When MnPd2 (Pnma) (+1% biaxial strain in the (001) plane) is calculated with DFT (PBEsol), the atomic volume is 14.4 A^3/atom.

When cubic In$_{4}$SbP$_{3}$ (P$\bar{4}$3m) (+2.4% (001) biaxial strain) is calculated with DFT (LDA), the atomic volume is 27.4 A^3/atom.

We ran rigid-ion Morse (force field) on monoclinic NiMnO$_{2}$ (P2/m) and found that its atomic volume is 10.0 A^3/atom.

We ran DFT (PBEsol) on monoclinic dicopper tin trisulfide (Cu$_{2}$SnS$_{3}$) (Cm) (ε_[100] = -1%, uniaxial) and found that its atomic volume is 19.6 A^3/atom. As measured, unstrained Cu2SnS3 (Cc) has a volume of 20.06 Å³/atom (293 K, diffraction).